DFT results

| Formula | Space group | Method | Remark | Result | experimental value |
|---|---|---|---|---|---|
| monoclinic KMnSbF6 | C2/m | r2SCAN+rVV10 | the magnetic order is undecided | maximum local moment m_max 4.20 μ_B; volume magnetization μ_0M 0.36 T; energy gain of the FM state over the most stable alternative spin configuration 0.0 meV per magnetic atom | - |
| monoclinic BaBiO(BO3) | C2/m | r²SCAN | - | E_f -2.38 eV/atom | - |
| tetragonal LiPtH2 | P4/mmm | r²SCAN | - | DOS(E_F)/(mean DOS on the fuller side) 0.85; average density of states on the fuller side 0.15 per eV per atom | - |
| rhombohedral AcAgO2 | R-3m | HSE | - | theoretical E_g^dir 4.17 eV | - |
| MnFeO3 | R-3 | r2SCAN+U | - | total magnetic moment per atom 0.20 μ_B/atom | - |
| SrNi2F6 | I-42m | r2SCAN+U | - | volume 13.5 A^3/atom | - |
| tetragonal RbFeSe2 | I-4m2 | r²SCAN | - | density ρ 4.54 g/cm^3; decomposition energy (negative if stable) 101 meV atom⁻¹; cohesive energy (E_coh) 3.47 eV/atom | - |
| monoclinic LiFeO2 | C2/c | r2SCAN+U | - | volume 9.0 A^3/atom | - |
| B1 MnO | - | r2SCAN+U | - | volume 11.0 A^3/atom | volume = 10.96 Å³/atom (diffraction) |
| tetragonal KInI4 | I-42m | r²SCAN | - | theoretical VBM–CBM gap 2.85 eV | - |
| monoclinic LiFeCl4 | P2_1/c | r2SCAN+U+rVV10 | - | max. AM spin splitting 0.20 eV; average altermagnetic spin splitting 0.034 eV; stabilization energy of the best altermagnetic state over the best non-altermagnetic state 0.0 meV per magnetic atom | - |
| triclinic Co8O(PO4)4Cl3 | P1 | HSE | - | total magnetic moment per atom 0.03 μ_B/atom | - |